[PBE+D3] L12 Fe3Pt: volume per atom = 13 A^3/atom [measured: volume 12.97 Å³/atom (diffraction)]
[HSE06] cubic CdO (cadmium monoxide) (space group Fm-3m, cubic): volume per atom = 13 A^3/atom [measured: volume 12.94 Å³/atom (diffraction)]
[PBE+D3] orthorhombic rubidium silver vanadium sulfide (Rb2AgVS4) (space group Fddd, orthorhombic): volume per atom = 27 A^3/atom [measured: volume 28.16 Å³/atom (diffraction)]
[vdW-DF3-opt2] monoclinic AuTeI (space group P21/c, monoclinic): volume per atom = 32 A^3/atom [measured: volume 32.36 Å³/atom (diffraction)]
[r2SCAN+D3] CsCl-type thallium monoiodide (space group Pm-3m, cubic): volume per atom = 37 A^3/atom [measured: volume 36.99 Å³/atom (diffraction)]
[PBE+D3] ScAu2 (space group I4/mmm): volume per atom = 18 A^3/atom
[r2SCAN+rVV10] monoclinic nickel diphosphide (space group C2/c, monoclinic): volume per atom = 15 A^3/atom [measured: volume 14.50 Å³/atom (diffraction)]
[PET-OMATPES (a learned potential that was trained on r2SCAN), at its own relaxed structure and not DFT's] Ca2Fe2O5 (space group Pnma): volume per atom = 12 A^3/atom [measured: volume 12.40 Å³/atom (diffraction)]
[PBE0] TbScO3 (space group Pnma): volume per atom = 12 A^3/atom [measured: volume 12.39 Å³/atom (diffraction)]
[vdW-DF-cx] monoclinic Ba6BiB3S12 (space group P21/c, monoclinic): volume per atom = 25 A^3/atom [measured: volume 25.68 Å³/atom (293 K, diffraction)]
[RPBE] olivine lithium magnesium orthophosphate: volume per atom = 11 A^3/atom [measured: volume 10.05 Å³/atom (diffraction)]
[PBE] tetragonal Ho-Au compound HoAu2 (space group I4/mmm, tetragonal): volume per atom = 21 A^3/atom [measured: volume 20.15 Å³/atom (diffraction)]
[HSE06] Nb2C (space group Pnma): volume per atom = 14 A^3/atom
[LAK] triclinic NbI5 (niobium(V) iodide) (space group P-1, triclinic): volume per atom = 42 A^3/atom [measured: volume 37.95 Å³/atom (diffraction)]
[PBE] cubic BaSrTi2O6 (BST 50/50) (space group Fm-3m, cubic): volume per atom = 13 A^3/atom
[revPBE] filled skutterudite CeOs4P12: volume per atom = 16 A^3/atom
[r2SCAN+D4] monoclinic H3PO4 (orthophosphoric acid) (space group P21/c, monoclinic): volume per atom = 10 A^3/atom [measured: volume 10.02 Å³/atom (diffraction)]
[BEEF-vdW] tetragonal bismuth(III) oxyiodide: volume per atom = 27 A^3/atom [measured: volume 24.34 Å³/atom (295 K, diffraction)]
[vdW-DF3-opt2] delta-caesium lead triiodide: volume per atom = 44 A^3/atom [measured: volume 44.51 Å³/atom (295 K, diffraction)]
[B3LYP] niobium tin carbide MAX phase: volume per atom = 16 A^3/atom
[BEEF-vdW] orthorhombic Y-Ga compound YGa (space group Cmcm, orthorhombic): volume per atom = 24 A^3/atom [measured: volume 23.79 Å³/atom (diffraction)]
[vdW-DF-cx] rock-salt yttrium monoantimonide (space group Fm-3m, cubic): volume per atom = 29 A^3/atom [measured: volume 29.28 Å³/atom (diffraction)]
[r2SCAN0] orthorhombic Tl3PS4 (thallium tetrathiophosphate) (space group Pnma, orthorhombic): volume per atom = 28 A^3/atom [measured: volume 26.53 Å³/atom (diffraction)]
[HSE06] V (space group Im-3m): volume per atom = 13 A^3/atom [measured: volume 13.83 Å³/atom (298 K, diffraction)]